Computed values

PW91 run on AuMnS₂ [R-3m] finished: average DOS within approximately ±0.4 eV of the Fermi level = 0.376 states/eV per atom, maximum local spin moment = 1.890 μB
PBE+rVV10L run on c-ZrO₂ finished: computed band-gap energy = 3.31 eV; vs observed: band gap 5.8 eV (cubic fluorite, indirect)
DFT-PBEsol run on CoAgNi [P3m1], uniaxial strain ∥ [0001]: -1.5% (remark: doubtful) finished: avg. transverse strain εT = 0.360 %
GFN1-xTB (tight binding) run on SnSi₂Ge₃ [I-4m2], (001) plane strained biaxially by +0.75% finished: V/N = 24.7 Å^3/atom
DFT-PBE run on Sn₂PbSi [R3m] finished: stiffness matrix element C13 = 21.49 GPa, stiffness matrix element C33 = 72.20 GPa, stiffness matrix element C44 = 19.47 GPa, Poisson's ratio from the Hill-averaged bulk and shear moduli = 0.271, aggregate compressional wave velocity VP = 3.340 km s⁻¹, S-wave velocity of the polycrystalline material = 1.871 km s⁻¹
RPBE run on ordered Ti₀.₅Zr₀.₅O₂ [Pc] (remark: doubtful) finished: CBM effective mass = 1.91 m_e
DFT-r2SCAN run on CoCl₂, two-dimensional structure, +4% uniaxial strain along the shortest lattice vector, other dimensions fixed finished: conduction band minimum below the vacuum level = 5.46 eV
DFT-PBEsol run on AuCuSn₈ [C222] finished: V/N = 24.5 Å^3/atom
DFT-PBEsol run on Sc₂InGaO₆ [R3] finished: computed direct band gap = 3.452 eV
DFT-PBE run on Y₃InN₄ [R-3m], (0001) plane strained biaxially by +1.2% finished: lattice parameter a = 3.499 Å, c lattice constant = 32.94 Å, ρ_calc = 6.241 g/cm^3, avg. NN distance rNN = 2.435 Å, d_min(Y–first shell) = 2.416 Å, longest Y–X distance (X = first-shell neighbor) = 2.468 Å
PBE+D3(BJ) run on CuSe [Fm-3m] (remark: doubtful) finished: energy difference ΔE with respect to the P63/mmc phase = -7.92 meV atom⁻¹
PBE+D3(BJ) run on TaSe2 [P63/mmc] finished: lattice parameter a = 3.425 Å, c lattice constant = 12.69 Å, ρ_calc = 8.732 g/cm^3, avg. NN distance rNN = 2.596 Å, shortest interatomic distance involving Ta = 2.596 Å; vs observed: a = 3.43, c = 12.71 Å (powder X-ray diffraction), density 8.669 g/cm³ (2H)
DFT-r2SCAN run on KBiRu₂O₆ [Imm2], uniaxial strain ∥ [001]: -1.5% finished: average DOS within approximately ±0.2 eV of the Fermi level = 0.281 states/eV per atom, electron spin polarization in an energy window around EF = -99.18 %, maximum local spin moment = 1.398 μB, E(ε) − E(0) = 1.485 meV atom⁻¹, uniaxial tensile stress (negative in compression) = -2.488 GPa
DFT-PBE run on nickeline (NiAs), initial space group P63/mmc finished: E_f = -0.29 eV/atom; vs observed: formation enthalpy -72 kJ/mol, or -0.373 eV/atom (hexagonal, 298 K)
vdW-DF-C09 run on CoPdNi [I4mm] finished: average DOS within approximately ±0.2 eV of the Fermi level = 1.128 states/eV per atom, ⟨vF⟩ = 2.977 10⁵ m/s, electron spin polarization in an energy window around EF = -69.64 %, maximum local spin moment = 1.816 μB
DFT-PBE run on ordered In₀.₇₅Ga₀.₂₅P [Cm] finished: ⟨d⟩ from the P site to its 4 NNs = 2.533 Å